LDA gives niobium arsenide (NbAs) (space group Fm-3m) a theoretical band gap of 0.00 eV. Measurements on NbAs (I41md) find a band gap of 0 eV (metallic, no gap). GGA-PBEsol gives TiGeSi (space group F222) (uniaxial [001] strain of +3%, laterally clamped) a density of states within about 0.2 eV of the Fermi level of 0.407 states/eV per atom. AM05 gives ditungsten carbide (W2C) (space group P-3m1) (same cell size and shape as Ta2C) a density of states within about 0.2 eV of the Fermi level of 0.543 states/eV per atom and a mean Fermi velocity of 6.222 10⁵ m/s. GGA-PBE gives SiGe (space group Imm2) a lowest optical phonon at the zone centre (negative if imaginary) of 100.8 cm⁻¹.